Simulation summary

DFT-PBE run on HfMoO₅ in Pm, no. 6, -1.5% biaxial strain parallel to (001) finished: maximum first-shell bond length around hafnium = 2.432 angstrom, strain perpendicular to the (001) plane = 0.900 %
DFT-PBEsol run on rutile CrO₂ in P4₂/mnm, no. 136, Pnnm before geometry optimization finished: total magnetic moment per atom = 0.67 Bohr magnetons per atom [lab value: saturation moment per atom = 0.6667 μB (rutile, powder, 10 K, magnetometry)]